As4ReRh3 (Pm), -1% (001) biaxial strain | HSEsol | average volume per atom 14.8 Å³ per atom
bismuth indate (Pcca) | PBEsol | formation energy -1.42 eV/atom
Co3Y4Zn (Pmm2), +0.5% (010) biaxial strain | PBEsol | electronic DOS in a window of about ±0.2 eV centered on the Fermi energy 1.037 states/eV per atom | DOS spin polarization near E_F -23.37 % | maximum local spin moment 0.757 Bohr magnetons | ΔE vs. the undeformed cell 0.205 meV per atom | ⟨σ_∥⟩ (tension positive) 0.387 GPa
CdMgNSc (P21/m), ordered Pm structure with 56% unlike-atom pairs | PET-OMAD-S (machine-learned potential) | average volume per atom 17.4 Å³ per atom
ordered Cd0.5Hg0.5S0.5Se0.5 (P3m1) | MS-B86bl | formation energy -0.32 eV/atom
HIrS2 (Pmn21) | optB88-vdW (remark: doubtful) | effective mass of electrons 0.27 m_e
Au3CuSc4 (P4/mmm), -0.75% (001) biaxial strain | vdW-DF-cx | calculated band gap 0.00 eV
nickel monoaluminide (P213) | r2SCAN-L | average volume per atom 12.1 Å³ per atom; vs experiment: NiAl (Pm-3m): volume 11.96 Å³/atom (diffraction)
ordered MoOI0.5Cl3.5 (P1) | HLE17 | effective mass of electrons 1.69 m_e
W3Ru4Ti (I4/mmm) | PBEsol | lowest q = 0 optical phonon frequency ν_opt (minus sign if imaginary) 102.6 cm^-1
Zn4S2SeTe (P3m1), +2% uniaxial strain along [0001] | r²SCAN | orientationally averaged effective hole mass (harmonic average) 0.318 m_e | ΔE vs. the undeformed cell 3.114 meV per atom | σ_uniaxial (tensile > 0) 2.277 GPa
Ca2GaO3Br (P4/nmm), at 9 GPa | PBEsol | effective mass of electrons 0.60 m_e
Hf4N5 (C2/m) | HSE06 | electronic DOS in a window of about ±0.2 eV centered on the Fermi energy 0.148 states/eV per atom
C4H5N3O2 (P1), at 2 GPa | r2SCAN+D3(BJ) (remark: doubtful: it relaxed to a cell whose proportions differ from the given one's by over 8%) | orientationally averaged effective hole mass (harmonic average) 1.623 m_e
B2CaF8 (P-3m1), +0.8% (0001) biaxial strain | HSE06+BSE | E_b (lowest direct exciton) 1.914 eV | energy of the first bright exciton 8.666 eV | refractive index at 589 nm including excitonic effects 1.412; vs experiment: unstrained B2CaF8 (Pbca): refractive index 1.36 (single crystal, at 589 nm, middle principal value)
AlCoIrTi (P4222), in the TiCoNiAl lattice | r²SCAN | mean nearest-neighbor separation 2.509 Å | mean bond length between the Ir site and its 14 nearest neighbours 2.690 Å